First-principles data

1. Ca₂Pt₄ZnSn₃ (#115), point defect V_Pt⁰ (site 2 of 3), cell size N_atoms = 30: optB88-vdW density of states within about 0.4 eV of the Fermi level 0.475 states/eV per atom
2. Cs2PdSb2 (Cmcm), (010) surface, 15.1 Å film: HLE17 electron affinity 1.84 eV
3. BaAu₂GaAl (#119): PET-OMAD-S (machine-learned potential) (remark: without LO-TO splitting) highest zone-center phonon 230 cm⁻¹
4. willemite (Zn₂SiO₄): DFT (r2SCAN) static dielectric constant 6.9; vs experiment: static permittivity 6.6 (polycrystal, millimetre-wave dielectric measurement)
5. TiTa6Nb2 (P-3m1), (11-20) surface, 6.9 Å film: DFT (PBEsol) density of states within about 0.2 eV of the Fermi level 1.423 states/eV per atom
6. Ag2GeSiTe4 (Fmm2), Au substituting for Ge, 1 in 4: DFT (PBEsol) (remark: doubtful) substitution energy -0.03 eV
7. (010)-oriented Cs₂Se surface (#43), 9.6-Å-thick slab: HISS (remark: doubtful: it includes the strain energy of another functional's geometry) surface energy 0.06 J/m²
8. (100)-oriented stannite-type Cu₂CdSiTe₄ surface, 15.2-Å-thick slab: DFT (LDA) electron affinity 4.75 eV
9. La₃PdGe₃ (#44): r2SCAN+SOC density of states within about 0.4 eV of the Fermi level 0.675 states/eV per atom
10. V₆IrNi (#200): HISS density of states within about 0.4 eV of the Fermi level 0.643 states/eV per atom
11. Ca3Cu3Zn8 (C2/m), Ni substituting for Zn (5-fold site), 1 in 16: DFT (PBEsol) substitution energy 0.28 eV
12. YPt₂Ga (#194): DFT (r2SCAN) density of states within about 0.2 eV of the Fermi level 0.497 states/eV per atom